| formula | symmetry | system | experiment | method | remark | result |
|---|---|---|---|---|---|---|
| Sc2GaTe | Cmcm, No. 63 | temperature: 300, grain: 20, mass of: Sc, mass: 167.3 | - | Boltzmann equation in the hybrid HSE06, with Sc's mass set to 167.3 | without scattering by electrons; metallic, and in good metals electrons carry most of the heat; the lattice part leaves out scattering by electrons, so may be too high | mean lattice thermal conductivity at 300 K by the Boltzmann equation in HSE06, with one element's mass changed 4.64 W/(m K); lattice thermal conductivity in its best direction at 300 K by the Boltzmann equation in HSE06, with one element's mass changed 6.18 W/(m K); lattice thermal conductivity in its worst direction at 300 K by the Boltzmann equation in HSE06, with one element's mass changed 1.94 W/(m K); ratio of the best direction's lattice thermal conductivity to the worst's at 300 K by the Boltzmann equation in HSE06, with one element's mass changed 3.19; mean lattice thermal conductivity with one isotope of each element at 300 K by the Boltzmann equation in HSE06, with one element's mass changed 4.68 W/(m K); lattice thermal conductivity along a at 300 K by the Boltzmann equation in HSE06, with one element's mass changed 5.81 W/(m K) |
| ordered GaAs0.25P0.75 | P-43m, No. 215 | - | GaAs0.25P0.75 (alloy, F-43m): band gap 2.12 eV (300 K, indirect, single-crystal epitaxial film, optical measurement) | r2SCAN meta-GGA | - | calculated band gap 1.57 eV |
| ZrBi | Cmcm, No. 63 | - | - | r²SCAN, for the best-conducting or the mean polarisation | above a zero of ε1 at 0.31 eV that is too damped to count | energy of the lowest plasmon for the best-conducting or the mean polarisation 16.66 eV |
| Sr2Mg3H10 | C2/m | - | - | r2SCAN meta-GGA | - | calculated Kane energy of the transition across the least direct gap 0.01 eV |
| Rb2WO4 | C2/m, No. 12 | - | volume 20.38 Å³/atom (diffraction) | r²SCAN+rVV10 | - | volume 19.9 Å³ per atom |
| YHf2N3 | P-3m1, No. 164 | - | - | derived from Eliashberg theory (on r²SCAN's linear response, with PBEsol's spin-orbit correction) | - | depairing current density without defects 43 MA/cm² |
| CuHg2Te3(132) surface | Imm2, No. 44 | - | - | r²SCAN+rVV10 | - | surface energy 0.39 J/m² |
| Ti5In2Sb | I4/mcm, No. 140 | wavelength: 633, thickness: 10 | - | r2SCAN meta-GGA | - | least plasma energy over polarisations 1.36 eV; ratio of the second-greatest to the greatest of the three principal plasma energies 0.61; reflectance at 633 nm 53 %; plasmonic quality −ε1/ε2 at 633 nm 0.00; lightness L* 76; redness a* 2 |